formula & symmetry & system & method & cell volume per atom [Å³/atom] & experimental value \\
\hline
trigonal N2Tl2Zr3 & #164 & - & DFT-r2SCAN & 17.4 & - \\
NaCuHgHfO4 & P2/c & - & DFT-HSE06 & 15.0 & - \\
monoclinic H6LuRb3 & #14 & - & DFT-HSE06 & 21.8 & - \\
zircon (O4SiZr) & - & - & PBE0 & 10.9 & volume 10.93 Å³/atom (diffraction) \\
cubic CuGePt6 & #225 & - & DFT-r2SCAN & 14.8 & - \\
Sb4SiSe4S4 & F-43m & - & r²SCAN+U & 26.8 & - \\
stillwellite-type BBaO5P & - & - & r²SCAN+rVV10 & 12.7 & volume 12.75 Å³/atom (diffraction) \\
Gd3NTe3 & Pnma & - & DFT-r2SCAN & 28.5 & - \\
monoclinic Ba2PaSb3 & #12 & - & r²SCAN+rVV10 & 37.8 & - \\
rhombohedral AlLaO6SrZr & #146 & - & DFT-r2SCAN & 12.3 & - \\
cubic Ag24O32P7Ta & #197 & - & r²SCANh & 13.8 & - \\
trigonal Co3FeMnSi & #156 & - & DFT-r2SCAN & 11.1 & - \\
IrZn & P-6m2 & - & DFT-PBEsol & 13.7 & - \\
orthorhombic B3Nb2Sb & #65 & - & DFT-r2SCAN & 14.1 & - \\
orthorhombic Hf4N9Y4 & #71 & - & DFT-r2SCAN & 13.9 & - \\
monoclinic N15Ta8W & #12 & treated as non-magnetic & DFT-r2SCAN & 12.7 & - \\